DFT (PBE) predicts that MnP-type PdSi has a density of states within about 0.4 eV of the Fermi level of 0.258 states/eV per atom.
DFT (PBE) predicts that tetragonal HfScN$_2$ (P4/mmm) (m/n superlattice, m = 1, n = 1) has a density of states within about 0.4 eV of the Fermi level of 0.218 states/eV per atom, a shear modulus (Hill average) of 175.7 GPa, a Young's modulus (Hill average) of 422.1 GPa, a Poisson's ratio (Hill average) of 0.201, a longitudinal speed of sound in a polycrystal of 7.209 km/s and a transverse speed of sound in a polycrystal of 4.410 km/s.
DFT (PBE) gives half-Heusler NiZnSb a density of states within about 0.4 eV of the Fermi level of 0.372 states/eV per atom.
r2SCAN meta-GGA predicts that hexagonal WN (P6$_3$/mmc) has a density of states within about 0.4 eV of the Fermi level of 0.306 states/eV per atom.
DFT (PBEsol) gives SnPbSSe (P3m1) (3 + 3 superlattice) a density of states within about 0.4 eV of the Fermi level of 0.115 states/eV per atom.
DFT (PBEsol) predicts that NiV2 (Fm-3m) has a density of states within about 0.4 eV of the Fermi level of 1.717 states/eV per atom.
DFT-LDA predicts that tetragonal ordered Sn$_{0.75}$Si$_{0.125}$Ge$_{0.125}$ (P$\bar{4}$m2) (m/n superlattice, m = 3, n = 3) has a density of states within about 0.4 eV of the Fermi level of 0.087 states/eV per atom.
DFT (PBE) gives monoclinic Ir$_2$Cu$_3$Ni$_3$ (P2/m) (m/n superlattice, m = 1, n = 1) a density of states within about 0.4 eV of the Fermi level of 1.244 states/eV per atom.
r²SCAN+rVV10 gives trigonal Hf$_2$Zr$_2$NbVN$_6$ (P3m1) (m/n superlattice, m = 1, n = 1) (remark: not the ground state) a density of states within about 0.4 eV of the Fermi level of 0.444 states/eV per atom and a largest spin moment on one atom of 0.000 μB.
DFT (PBE) gives hexagonal close-packed Li a density of states within about 0.4 eV of the Fermi level of 0.464 states/eV per atom.
DFT (PBE) gives monoclinic Ni$_2$AgCuSn$_4$ (P2/m) a density of states within about 0.4 eV of the Fermi level of 0.477 states/eV per atom.
DFT (PBEsol) predicts that tetragonal MoGeSi (I4mm) has a density of states within about 0.4 eV of the Fermi level of 0.170 states/eV per atom.
PW91 predicts that GeNbCSn (P3m1) has a density of states within about 0.4 eV of the Fermi level of 0.667 states/eV per atom.
DFT (PBE) predicts that orthorhombic Pt$_2$Pd$_3$ (Immm) (remark: doubtful) has a density of states within about 0.4 eV of the Fermi level of 1.596 states/eV per atom.
revPBE gives orthorhombic HfGeSi (F222) a density of states within about 0.4 eV of the Fermi level of 0.332 states/eV per atom.
r2SCAN meta-GGA gives rhombohedral YbTlSSe (R3m) a density of states within about 0.4 eV of the Fermi level of 1.279 states/eV per atom.
DFT (PBE) gives trigonal TaNbCN (P3m1) (m/n superlattice, m = 4, n = 4) a density of states within about 0.4 eV of the Fermi level of 0.479 states/eV per atom.
WC gives FeCo2Ni (P3m1) a density of states within about 0.4 eV of the Fermi level of 0.991 states/eV per atom, a spin polarisation near the Fermi level of -44.75 % and a largest spin moment on one atom of 2.356 μB.
DFT (PBEsol) predicts that rhombohedral Sb (remark: doubtful: the k-mesh, or the interpolation on it, may be too coarse) has a density of states within about 0.4 eV of the Fermi level of 0.175 states/eV per atom.
optB88-vdW gives trigonal NbMoSe$_2$S$_2$ (P3m1) (m/n superlattice, m = 4, n = 4) (remark: doubtful) a density of states within about 0.4 eV of the Fermi level of 0.397 states/eV per atom.
optB88-vdW gives rhombohedral Ca$_2$N (R$\bar{3}$m) a density of states within about 0.4 eV of the Fermi level of 0.318 states/eV per atom.
DFT-LDA gives tetragonal NiPtAg$_2$Cu$_4$ (P4/mmm) (m/n superlattice, m = 1, n = 1) a density of states within about 0.4 eV of the Fermi level of 0.400 states/eV per atom.
DFT (PBE) gives rhombohedral BiFeO3 (R3c) (remark: not the ground state) a density of states within about 0.4 eV of the Fermi level of 0.548 states/eV per atom, a spin polarisation near the Fermi level of -48.66 % and a largest spin moment on one atom of 3.371 μB. As measured, it has an ordered moment of 3.75 μB (R3c, for Fe).
DFT (PBEsol) predicts that monoclinic TiW$_2$VC$_2$ (Pm) has a density of states within about 0.4 eV of the Fermi level of 0.440 states/eV per atom.
vdW-DF-C09 predicts that tetragonal Pt$_3$As (I4/mmm) has a density of states within about 0.4 eV of the Fermi level of 0.560 states/eV per atom.
DFT (PBEsol) predicts that trigonal ordered Ta$_{0.5}$Nb$_{0.5}$SiC$_2$ (P3m1) (m/n superlattice, m = 1, n = 1) has a density of states within about 0.4 eV of the Fermi level of 0.367 states/eV per atom and a highest zone-centre vibration of the computed cell of 719.4 cm⁻¹.
DFT (PBE) gives tetragonal CoPt (P4/nmm) (m/n superlattice, m = 4, n = 4) a density of states within about 0.4 eV of the Fermi level of 1.286 states/eV per atom, a spin polarisation near the Fermi level of -43.49 % and a largest spin moment on one atom of 1.912 μB. As measured, CoPt (P4/mmm) has an ordered moment of 1.7 μB (for Co, on a powder).
PW91 predicts that tetragonal RhPt (P4/mmm) (m/n superlattice, m = 3, n = 3) has a density of states within about 0.4 eV of the Fermi level of 1.566 states/eV per atom.
r2SCAN meta-GGA gives orthorhombic WReP$_2$ (Pmm2) a density of states within about 0.4 eV of the Fermi level of 0.403 states/eV per atom.
DFT-LDA predicts that PdPtGeSi (Pm) (1 + 1 superlattice) has a density of states within about 0.4 eV of the Fermi level of 0.273 states/eV per atom.
PW91 gives orthorhombic ordered PdGe$_{0.5}$Si$_{0.5}$ (Pmn2$_1$) a density of states within about 0.4 eV of the Fermi level of 0.285 states/eV per atom.
SCAN predicts that A15 Mo$_3$Pt has a density of states within about 0.4 eV of the Fermi level of 1.011 states/eV per atom.